Computed values

Crystal; Space group; Case; Theory; Remark; Result; experiment
Na2ZrGe2SO6; P1; far pair; DSH; -; "theoretical widest gap near the Fermi level 6.309 eV; theoretical gap between filled and empty levels 6.309 eV"; -
SbSeCl; -; N_Se in a sheet, site fraction 1/10; DFT-HSE06; -; "theoretical widest gap near the Fermi level 1.552 eV; largest spin moment on one atom 0.071 μB"; -
Ga4NPAs2; Amm2; -; r2SCANh; -; "theoretical widest gap near the Fermi level 0.266 eV; theoretical gap between filled and empty levels 0.266 eV"; -
sillimanite (Al2SiO5); -; Zn_Si, site fraction 1/4; HISS; -; "theoretical widest gap near the Fermi level 4.178 eV; theoretical gap between filled and empty levels 0.537 eV; net spin moment of the cell 2 μB; largest spin moment on one atom 0.818 μB"; undoped Al2SiO5 (Pnma): band gap 9.1 eV (single crystal, XPS valence edge plus core-level electron energy loss onset)
Li4RuH6; #167; -; rev-vdW-DF2; -; "theoretical widest gap near the Fermi level 2.403 eV; theoretical gap between filled and empty levels 2.403 eV"; -
Sb6Se2Te7; #8; neutral Te_Se (6-fold site), 45-atom host supercell; HSE06+D3(BJ); -; "theoretical widest gap near the Fermi level 0.470 eV; theoretical gap between filled and empty levels 0.470 eV"; -
Si2CN4; #7; Ge_N (3-fold site), site fraction 1/16; DFT-r2SCAN; -; "theoretical widest gap near the Fermi level 2.356 eV; theoretical gap between filled and empty levels 1.371 eV"; -
SnGe6Si; I-4; C substituting for Ge (site 3 of 3), 1 in 24; GW (G0W0 from r2SCAN); doubtful; "theoretical widest gap near the Fermi level 0.554 eV; theoretical gap between filled and empty levels 0.554 eV"; -